rev-vdW-DF2 gives aluminum tungstate [Pbcn, No. 60] a length of lattice vector a of 12.637 angstrom, a unit-cell edge length b of 9.122 angstrom and a c lattice constant of 9.202 angstrom.
DFT-PBE predicts that Ba2ZnV2O8 [P21/c] has a length of lattice vector a of 8.069 angstrom, a unit-cell edge length b of 16.352 angstrom and a c lattice constant of 6.205 angstrom.
SCAN predicts that NdB4 [P4/mbm] has a length of lattice vector a of 7.210 angstrom and a c lattice constant of 4.110 angstrom. Experimentally, NdB4 (P4/mbm) has a = 7.219, c = 4.102 Å (tetragonal).
DFT-HSE06 gives PdCs2Se8 [I41/acd, No. 142] a length of lattice vector a of 15.256 angstrom and a c lattice constant of 13.465 angstrom.
rVV10 gives cubic niobium nitride a length of lattice vector a of 4.462 angstrom. Experiment gives it a = 4.38 Å (B1 (rock-salt)).
RPBE gives KTO [Pm-3m, No. 221] a length of lattice vector a of 4.055 angstrom. When it is measured, a = 3.989 Å (single crystal).
DFT-r2SCAN predicts that nickelphosphide (trinickel phosphide) has a length of lattice vector a of 8.871 angstrom and a c lattice constant of 4.321 angstrom. Measurements on it find a = 8.92, c = 4.39 Å (Cr3P type).
revPBE predicts that B2 GaRh [Pm-3m, No. 221] has a length of lattice vector a of 3.052 angstrom. In the lab, it shows a = 3.006 Å (B2).
revTPSS gives In4Te3 [Pnnm] a length of lattice vector a of 12.721 angstrom, a unit-cell edge length b of 15.323 angstrom and a c lattice constant of 4.509 angstrom. Experiment gives it a = 12.749 Å (single crystal, single-crystal X-ray diffraction, on the paper's own axes).
optB88-vdW gives CsCl-type RuSc a length of lattice vector a of 3.198 angstrom. In the lab, it shows a = 3.203 Å (experimental lattice constant quoted from earlier work).
DFT-r2SCAN gives SnGa2GeS6 [Fdd2, No. 43] a length of lattice vector a of 7.227 angstrom, a unit-cell edge length b of 45.671 angstrom and a c lattice constant of 11.848 angstrom. As measured, it has a = 7.229, b = 45.366, c = 11.607 Å (298 K, diffraction, on the paper's own axes).
PBE0 gives ZnNa2Ge2Se6 [I4/mcm, No. 140] a length of lattice vector a of 7.916 angstrom and a c lattice constant of 18.933 angstrom. When it is measured, a = 7.757, c = 18.734 Å (293 K, diffraction).
r²SCAN+D4 gives AsSeI [P21/c, No. 14] a length of lattice vector a of 9.002 angstrom, a unit-cell edge length b of 4.159 angstrom, a c lattice constant of 13.089 angstrom and a β angle of 130.88 deg.
rev-vdW-DF2 gives rubidium carbonate [P21/c, No. 14] a length of lattice vector a of 5.887 angstrom, a unit-cell edge length b of 10.153 angstrom, a c lattice constant of 7.189 angstrom and a β angle of 98.95 deg.
DFT-PBEsol gives lithium trivanadate [P21/m, No. 11] a length of lattice vector a of 6.716 angstrom, a unit-cell edge length b of 3.547 angstrom, a c lattice constant of 11.689 angstrom and a β angle of 104.62 deg.
r²SCAN+D4 gives BaSn5 [P6/mmm] a length of lattice vector a of 5.374 angstrom and a c lattice constant of 7.178 angstrom. In the lab, BaSn5 (P6/mmm) shows a = 5.368, c = 7.097 Å (hexagonal, AlB2-derived variant, 300 K, powder x-ray diffraction with Si internal standard).
vdW-DF-cx gives rhombohedral bismuth(III) selenide a length of lattice vector a of 4.140 angstrom and a c lattice constant of 28.578 angstrom. In experiments on it, a = 4.14, c = 28.7 Å (tetradymite, 298 K).
AM05 predicts that KCN [Pmmn] has a length of lattice vector a of 4.239 angstrom, a unit-cell edge length b of 6.217 angstrom and a c lattice constant of 5.318 angstrom. Experiment gives it a = 4.192 Å (5 K, neutron powder diffraction, on the paper's own axes).
DFT-PBE gives Tl2O3 [Ia-3] a length of lattice vector a of 10.769 angstrom. Experimentally, it has a = 10.59 Å (D5_3 (bixbyite type), diffraction).
LAK predicts that SiB6 [Pm-3m] has a length of lattice vector a of 4.148 angstrom. Measurements on SiB6 (Pm-3m) find a = 4.13 Å (diffraction).
revPBE gives defect chalcopyrite mercury gallium selenide a length of lattice vector a of 5.965 angstrom and a c lattice constant of 11.122 angstrom. When it is measured, a = 5.715, c = 10.78 Å (defect chalcopyrite, 298 K).
DFT-PBE predicts that HgBaSe2 [Pmc21, No. 26] has a length of lattice vector a of 4.434 angstrom, a unit-cell edge length b of 15.140 angstrom and a c lattice constant of 7.717 angstrom. When it is measured, a = 4.358, b = 14.881, c = 7.59 Å (153 K, diffraction, on the paper's own axes).
DFT-PBEsol predicts that ZnIn2Te4 [I-4] has a length of lattice vector a of 6.109 angstrom and a c lattice constant of 12.310 angstrom. When ZnIn2Te4 (I-4) is measured, a = 6.122, c = 12.24 Å (defect chalcopyrite, 298 K).
OFR2 predicts that Pt3Tm [Pm-3m, No. 221] has a length of lattice vector a of 4.037 angstrom. In experiments on it, a = 4.04 Å (diffraction).